Benchmark for NdN (Fm-3m)

Lattice constant a: calculated: r²SCAN 5.156 Å; r2SCAN+rVV10 5.14 Å; PBE+D3 5.129 Å; HSE06 5.145 Å; PBE 5.164 Å; revTPSS 5.142 Å; rev-vdW-DF2 5.139 Å; r2SCAN+D3 5.139 Å; PBE0 5.146 Å; r2SCANh 5.153 Å; PBEsol 5.107 Å; LDA 5.073 Å; r2SCAN-L 5.153 Å; AM05 5.109 Å | experiment: 5.1 Å (diffraction); 5.151 Å (NaCl type); 5.15 Å (NaCl type); 5.141 Å
Net moment: calculated: LDA+U 1.496 μB/atom; LDA 1.471 μB/atom; HSEsol 1.5 μB/atom; PBE 1.494 μB/atom; PBEsol+SOC 1.467 μB/atom; HSE06 1.5 μB/atom; r²SCAN 1.5 μB/atom; PBEsol 1.484 μB/atom; HSE06+D3(BJ) 1.5 μB/atom | experiment: 1.55 μB (saturation moment per atom, NaCl type, 0 K)
Volume: calculated: BLYP 17.87 Å³/atom; SCAN 17.04 Å³/atom; LAK 17.64 Å³/atom; r2SCAN+D3 16.97 Å³/atom; rev-vdW-DF2 16.96 Å³/atom; LDA 16.32 Å³/atom; optB86b-vdW 16.94 Å³/atom; PBE 17.21 Å³/atom; r2SCAN-L 17.1 Å³/atom; PBEsol 16.65 Å³/atom; HSE06 17.02 Å³/atom; optB88-vdW 17.15 Å³/atom; r²SCAN 17.14 Å³/atom; vdW-DF-cx 16.77 Å³/atom | experiment: 16.58 Å³/atom (diffraction); 17.18 Å³/atom (diffraction); 16.90 Å³/atom (diffraction)